Computed values

## Mn2NiAu (P4/mmm)
PBEsol results
computed energy gap: 0.00 eV

## WSSe (P-6m2)
PBE results
computed energy gap: 0.72 eV
experiment: WSSe (P3m1): optical gap 1.89 eV (film, 1 layer, 4 K, reflectance contrast and photoluminescence)

## Cd2MgHgS2Te2 (Cm)
HSE06 results
computed energy gap: 0.88 eV

## Ga5P4As (Imm2), (100) surface, 3.9 Å film
HSE06@PBE results
computed energy gap: 2.54 eV
experiment: bulk Ga5P4As (alloy, F-43m): band gap 2.2 eV (300 K)

## (010) Ni2GeSi surface (P21/m), slab thickness = 3.4 Å
optB86b-vdW results
computed energy gap: 0.00 eV

## SnBiSbTe4 (P21/m), freestanding sheet, 2 ML
HSE06@PBE results
computed energy gap: 0.67 eV

## (11-20) BeMgO2 surface (P3m1), slab thickness = 4.5 Å
HSE06@PBE results
computed energy gap: 4.90 eV

## Ti2WMoSi4 (Pmm2)
r²SCAN results
computed energy gap: 0.00 eV

## (100) beta-Ga2O3 surface, slab thickness = 6.1 Å
PBE+D4 results
computed energy gap: 2.03 eV
experiment: bulk Ga2O3 (β, C2/m): optical gap 4.7 eV (single crystal, (100) face, UV transmission)

## cubic perovskite CsNbO3
HSE06 results
computed energy gap: 2.48 eV

## (010) NiSi surface (Pmmn), slab thickness = 6.6 Å
LDA results
computed energy gap: 0.00 eV
experiment: bulk NiSi (Pnma): band gap 0 eV (metallic, no gap)

## LaLuO3 (P3m1)
HSE06@PBE results
computed energy gap: 6.05 eV
experiment: LaLuO3 (Pnma): optical gap 5.6 eV (at an unstated temperature, on a single crystal)

## zinc-blende CdS (F-43m)
HSE06@PBE results
computed energy gap: 1.92 eV
experiment: band gap 2.5 eV (β, zincblende)

## SnZnSe2 (R3m), freestanding sheet, thickness 1 layer
PBE+D3(BJ) results
computed energy gap: 1.32 eV

## Bi2Sb2SeTe5 (Pm), freestanding sheet, 3 ML
r²SCAN+D3(BJ) results
computed energy gap: 0.56 eV

## Sr4Zr3SnO12 (P4/m)
PBE0@PBE results
computed energy gap: 6.37 eV

## (10-10) wurtzite ZnS surface, slab thickness = 10.0 Å
PBE0@PBE results
computed energy gap: 4.10 eV
experiment: bulk ZnS (2H, P63mc): band gap 3.91 eV (2 K, gap at Gamma)

## (010) HfSiO4 surface (Cmmm), slab thickness = 6.5 Å
PBEsol results
computed energy gap: 1.99 eV
experiment: bulk HfSiO4 (amorphous): band gap 6.0 eV

## (311) SrB6 surface (Pm-3m), slab thickness = 6.3 Å
r²SCAN results
computed energy gap: 0.00 eV
experiment: bulk SrB6 (cubic hexaboride, Pm-3m): band gap 1.15 eV (single crystal, ARPES)

## Li8Ag4BiSb3 (P-43m)
PBEsol results
computed energy gap: 0.00 eV

## (11-20) Cd2SeTe surface (P3m1), slab thickness = 9.1 Å
HSE06@PBE results
computed energy gap: 2.10 eV

## cubic Cs2AgBiI6
rSCAN results
computed energy gap: 0.95 eV

## Ga2HfMoO8 (Cm)
GW (G0W0 from PBE) results
computed energy gap: 3.40 eV

## BiInSe3 (P21/m), freestanding sheet, thickness 1 layer
PBE0@PBE results
computed energy gap: 1.69 eV
experiment: BiInSe3 (alloy, R-3m): band gap 0.85 eV (film, optical)